Simulation summary

Crystal & Space group & System & Functional & Remark & Result & expt. \\
\hline
BaSiN$_2$ & I$\bar{4}$2d, tetragonal & - & GGA-PBEsol & - & hole eff. mass (directional harmonic avg.) 0.752 m_e; isotropic shear modulus μ (Hill approximation) 45.02 GPa; Hill-averaged Young's modulus 122.0 GPa; elastic stiffness constant C$_{11}$ 266.1 GPa; elastic stiffness constant C$_{12}$ 72.09 GPa & - \\
In$_2$Ga$_4$AlP$_7$ & R3m, rhombohedral & - & GGA-PBEsol & - & atomic volume 21.6 Å3/atom & - \\
MgAl$_2$S$_4$ & R$\bar{3}$m, rhombohedral & - & PET-OMat-S+D3(BJ) (machine-learned potential) & - & atomic volume 20.2 Å3/atom & MgAl2S4 (Pnma): volume 19.10 Å³/atom (diffraction) \\
MgY$_2$ & I4/mmm, tetragonal & - & r²SCAN & - & elastic-constant Debye temperature T$_D$ 283.9 K & - \\
Mn$_7$Ni & Pmmm, orthorhombic & (001) plane strained biaxially by +1.5% & MEAM (force field) & - & elastic strain energy 1.972 meV atom⁻¹; mean in-plane stress σ$_∥$ (positive = tensile) 1.653 GPa & - \\
CsIO3 & R3m & - & r²SCAN & doubtful: two programs disagree under PBEsol & calculated electronic band gap 3.46 eV & band gap 4.2 eV (powder) \\
MgVF$_6$ & C2/m, monoclinic & biaxially strained by +2% in the (100) plane, cell otherwise fixed & GGA-PBEsol & - & magnetic moment per atom 0.12 μB/atom & - \\
Fe$_2$NiB & Pnma, orthorhombic & - & GGA-PBEsol & - & cell length a 5.279 angstrom; cell length b 6.506 angstrom; cell parameter along the c axis 4.329 angstrom; theoretical density 8.095 g cm⁻³; average nearest-neighbor distance 2.037 angstrom; shortest B nearest-neighbour distance 2.015 angstrom & - \\
TiFe$_2$In & P4/mmm, tetragonal & - & r²SCAN & doubtful: it relaxed to a cell whose proportions differ from the given one's by over 8% & N(E) within ~0.2 eV of E$_F$ 0.807 states/eV per atom; mean Fermi speed 3.051 10⁵ m/s; spin polarisation near the Fermi level -26.41 %; largest atomic spin magnetic moment 2.675 μ_B; m$_L$ (most magnetic element) 0.081 μ_B & - \\
In$_2$Ga$_2$GeO$_8$ & C2/m, monoclinic & biaxially strained by -3% in the (001) plane, cell otherwise fixed & revTPSS & - & calculated smallest valence-to-conduction band gap at the same k-point 2.271 eV & - \\
KBaBi & P$\bar{6}$2m, hexagonal & - & GGA-PBEsol & - & bulk elastic modulus 22 GPa & - \\
CdO & Fm$\bar{3}$m, cubic & - & rev-vdW-DF2 & - & elastic stiffness constant C$_{44}$ 45.00 GPa; ν$_H$ 0.341; polycrystalline longitudinal sound velocity 4.966 km/s; v$_t$ (polycrystal) 2.440 km/s; elastic-constant Debye temperature T$_D$ 342.6 K & Debye temperature 255 K (NaCl structure, diffraction, neutral-atom scattering factors, X-ray Debye-Waller factors) \\
SrAgBi & P-6m2 & - & r²SCAN & - & elastic stiffness constant C$_{13}$ 11.12 GPa; elastic stiffness constant C$_{33}$ 63.86 GPa; elastic stiffness constant C$_{44}$ 12.42 GPa; ν$_H$ 0.287; polycrystalline longitudinal sound velocity 3.074 km/s; v$_t$ (polycrystal) 1.680 km/s & - \\
Pb & I4/mmm, tetragonal & - & optB88-vdW & - & elastic stiffness constant C$_{44}$ 13.71 GPa & - \\
Co$_2$Au$_6$Ni & Fmmm, orthorhombic & - & PET-OMat-S (machine-learned potential) & - & atomic volume 15.7 Å3/atom & - \\
SrH$_2$F$_4$ & Fddd, orthorhombic & - & r²SCAN & - & hole eff. mass (directional harmonic avg.) 5.567 m_e; isotropic shear modulus μ (Hill approximation) 15.73 GPa; Hill-averaged Young's modulus 42.65 GPa; ν$_H$ 0.355; polycrystalline longitudinal sound velocity 4.680 km/s & - \\
ordered Ta$_{0.2}$Nb$_{0.8}$Ru & P2/m, monoclinic & external pressure of 2.5 GPa & r²SCAN & - & maximum first-shell Ta–neighbour separation r$_{max}$ 2.657 angstrom; change in cell volume -0.981 % & - \\
Cs2GeCl5Br & I4mm & -1.5% uniaxial strain along [001] & GGA-PBEsol & - & average electron effective mass 0.54 m_e & - \\
Cs$_2$PbF$_2$Br$_4$ & C2/m, monoclinic & - & vdW-DF-cx & - & atomic volume 32.3 Å3/atom & - \\
IrCuZnGa & I$\bar{4}$m2, tetragonal & (001) plane strained biaxially by -1.2% & PET-OMat-S (machine-learned potential) & - & elastic strain energy 1.817 meV atom⁻¹; mean in-plane stress σ$_∥$ (positive = tensile) -1.842 GPa & - \\
Sn6SSeTe4 & P-3m1 & - & revTPSS & - & E$_f$ -0.37 eV per atom & - \\
Bi$_6$S$_2$Te$_7$ & C2/m, monoclinic & - & evGW0@r2SCAN & - & calculated electronic band gap 0.74 eV & - \\
Mg$_2$PbZnSe$_4$ & Pm, monoclinic & - & HSE & - & calculated smallest valence-to-conduction band gap at the same k-point 2.352 eV; median photon energy of the optical transitions 5.783 eV & - \\
U2RhC2 & I4/mmm & - & r²SCAN & doubtful; without LO-TO splitting & highest phonon wavenumber at q = 0 (without LO–TO splitting) 601 1/cm & - \\
YbAg$_2$P$_2$ & P$\bar{3}$m1, trigonal & - & MACE-MPA-0 (machine-learned potential) & - & elastic stiffness constant C$_{44}$ 26.52 GPa; ν$_H$ 0.330; polycrystalline longitudinal sound velocity 3.776 km/s; v$_t$ (polycrystal) 1.901 km/s; elastic-constant Debye temperature T$_D$ 233.2 K & - \\
V5RhIn2 & P-4m2 & +1.5% shear strain between [100] and [001] & GGA-PBEsol & - & calculated electronic band gap 0.00 eV & - \\
Hg$_2$SO$_4$ & P2/c, monoclinic & ε_[010] = -1.6%, uniaxial & r2SCAN+D3(BJ) & - & atomic volume 16.5 Å3/atom & unstrained Hg2SO4 (P2/c): volume 16.61 Å³/atom (diffraction) \\
SrSiCl$_6$ & Fm$\bar{3}$m, cubic & in the BaSiCl$_6$ lattice & r²SCAN & - & average electron effective mass 0.51 m_e & - \\
RbTlAg2Te2 & Pnnm & P2/m order with 75% unlike pairs & PET-OMAD-S (machine-learned potential) & doubtful: a label or description may not fit the structure that was computed & ΔE relative to the P$\bar{3}$m1 ordered structure (25% unlike pairs) 15.32 meV atom⁻¹ & - \\
MnTiF$_6$ & P$\bar{1}$, triclinic & (010) plane strained biaxially by -1% & HSE & doubtful & hole eff. mass (directional harmonic avg.) 1.787 m_e & - \\
AgF$_2$H & R$\bar{3}$m, rhombohedral & (0001) plane strained biaxially by -1% & GGA-PBEsol & - & calculated smallest valence-to-conduction band gap at the same k-point 1.412 eV & - \\
LaBi$_2$O$_4$Cl & P4/mmm, tetragonal & (001) plane strained biaxially by -0.5% & GGA-PBEsol & - & calculated electronic band gap 1.19 eV & unstrained LaBi2O4Cl (P21/c): band gap 2.79 eV (powder, optical absorption edge) \\